First-principles data

At the LDA level, In2GaAlP4 (Pm, #6) shows a volume of 22.3 Å³/atom. In the lab, GaN (P63mc) shows an electron affinity of 4.06 eV (approximate). At the r2SCAN level, the (001) surface plane of rock-salt gallium nitride (Fm-3m, #225) (d_slab = 6.3 Å) shows an electron affinity of 4.64 eV. At the PBE+rVV10L level, the (110) surface plane of InAlN2 (I-42d, #122) (d_slab = 10.0 Å) shows an electron affinity of 4.36 eV. According to PBE, the (11-20) surface plane of FeNiSi4 (R-3m, #166) (d_slab = 3.8 Å) (remark: doubtful) has a work function of 4.62 eV. According to mBJ, Sc3Al2N5 (I4/mmm, #139) has a computed band gap of 1.26 eV. According to PBE, the (11-20) surface plane of ZnSiSb2 (P3m1, #156) (d_slab = 8.6 Å) has an ionization potential of 4.52 eV. In experiments on ZnTiO3 (R-3), the band gap is 3.1 eV. According to r2SCAN, ilmenite-type ZnTiO3 (R-3) has a computed smallest direct gap of 3.440 eV. According to PBE+D3(BJ), a nanosheet of PdAs2 (palladium diarsenide) (I4/mmm, #139) (3 monolayers) has a work function of 4.46 eV. At the MACE-MPA-0 (machine-learned potential) level, InGaAl2P2N2 (Pm) shows a longitudinal speed of sound in a polycrystal of 6.063 km/s, a transverse speed of sound in a polycrystal of 3.049 km/s and an elastic Debye temperature of 402.1 K. According to PBE+D3(BJ), Hf4ZrS10 (C2/m, #12) has a computed smallest direct gap of 0.908 eV. At the PBE+D3(BJ) level, SnGeSi8C10 (P1, #1) (remark: doubtful) shows an electron effective mass of 0.29 m_e. At the HSE06 level, a (010)-oriented film of Zr3RuW2Si3 (~12 Å thick ({10-10} of the parent hexagonal lattice)) (remark: doubtful: this k-mesh is coarse for a metal) shows a work function of 3.93 eV. As measured, bulk PdCoO2 (R-3m) has a band gap of 0 eV (a metal, no gap). According to PBEsol, the (11-20) surface plane of delafossite PdCoO2 (d_slab = 7.0 Å) has a computed band gap of 0.00 eV. At the CHGNet 0.3.0+D3(BJ) (machine-learned potential) level, CdI2-type hafnium diselenide shows a volume of 23.9 Å³/atom. According to MACE-MPA-0 (machine-learned potential), Cd2Zn4S3TeSe2 (Cm, #8) has a bulk modulus of 50 GPa. At the MACE-MPA-0 (machine-learned potential) level, the (110) surface plane of zinc-blende cadmium telluride (d_slab = 7.0 Å) shows a surface energy of 0.18 J/m2. According to PBEsol, Li4Fe4P2SbAs (I4mm, #107) has a spin polarisation near the Fermi level of -21.96 %, a largest spin moment on one atom of 0.258 μB and an energy of mixing from Li2Fe2PAs and Li2Fe2PSb in the P4mm structure of 6.271 meV/atom. At the PBE level, the (001) surface plane of Mg2ZnO3 (Immm, #71) (d_slab = 18.1 Å) shows a computed band gap of 1.50 eV. According to HSE06@PBE, the Na_K defect (10-fold site) in K4HgP2 (R-3m, #166) (on 1 of 16 sublattice sites) has a computed widest gap near the Fermi level of 1.590 eV and a computed gap between filled and empty levels of 1.590 eV. According to PBE, the (110) surface plane of MnCo2Pd (P4mm, #99) (d_slab = 7.8 Å) has a magnetic moment of 1.95 μB/atom. At the LDA level, Rb2TeBr3Cl3 (Fmm2, #42) shows a density of 4.067 g/cm³, a mean distance to the nearest neighbour of 2.809 Å, a lattice constant a of 10.05 Å, a lattice constant b of 10.26 Å, a lattice constant c of 10.21 Å and a mean distance from Cl to its nearest neighbour of 2.528 Å. According to r2SCAN, a nanosheet of Hf2ZrSnSe4Te3S (remark: doubtful) has a work function of 5.56 eV. According to PBE, the neutral Va_C defect (site 2 of 2) in Ge5SiC2 (P3m1, #156) (32-atom simulation cell) has a density of states within about 0.4 eV of the Fermi level of 0.197 states/eV per atom. According to LDA, a sheet of Sn3S2Se4 (Cm) (1 layer) (remark: doubtful) has an electron affinity of 5.30 eV.